DFT (r2SCAN) predicts that intermetallic Tb3Pt4Ga4 (space group Immm) has a volume per atom of 18.9 Å3/atom. r2SCAN+U gives copper palladium oxide (Cu23PdO24) (space group P-1) a maximum local magnetic moment of 0.65 μ_B, a saturation magnetisation μ_0M_s of 0.07 T and an energetic preference for ferromagnetism over the lowest-lying alternative ordering of -35 meV per magnetic atom. the study of adsorption in HSE06 (starting from r2SCAN's structures) predicts that a (100) slab of calcium thorium arsenide (CaTh3As4) (space group Pm-3m) has a ΔE_H* (HSE06) of 0.25 eV, a ΔE_N* (HSE06) of -0.16 eV and a difference in adsorption energies (H minus N) at the HSE06 level of 0.413 eV. r2SCAN+rVV10 gives intermetallic ScPd2Au (space group Pmmn) an E_f of -0.81 eV/atom. DFT (r2SCAN) gives a (010) slab of intermetallic NbNi2Ir (space group Cmcm) (no spin) a work function φ of 4.89 eV. DD-r2SCANH with spin-orbit coupling gives thallium vanadium oxide (Tl4V2O7) (space group P-3m1) a minimum direct energy gap less the fundamental gap with the dielectric-dependent hybrid DD-r²SCANH of 0.02 eV. r2SCAN+rVV10 predicts that the (11-22) surface of Y5Ge3C (space group P63/mcm) has a specific surface energy of 1.33 J/m2. DFT (r2SCAN) gives HfTiO4 (space group P2/c) (no spin) a bulk modulus B of 167 GPa. Experimentally, HfTiO4 (columbite-type (alpha-PbO2), disordered cations, Pbcn) has a bulk modulus of 147 GPa (ceramic, 300 K, high-pressure x-ray diffraction).